DFT results

Q: What does HISS+SOC give for HfMoTi2Si4 (Pm, #6)?
A: The average volume per atom is 14.7 A^3/atom.

Task: estimate the DFT (PBEsol) result for C15 NbCr2 (Fd-3m) (-0.8% uniaxial strain along [001]) (remark: without LO-TO splitting).
Answer: maximum zone-center phonon frequency (no LO-TO splitting) 417 cm⁻¹

Q: What does DFT (PBEsol) give for calcium molybdate (P21/c, #14)?
A: The average volume per atom is 33.0 A^3/atom.
Experiment gives CaMoO4 (I41/a) a volume of 12.98 Å³/atom (diffraction).

Q: What does HISS give for Nb3VC2N2 (R-3m, #166)?
A: The density of states N(E) averaged over approximately E_F ± 0.2 eV is 0.382 states/eV per atom.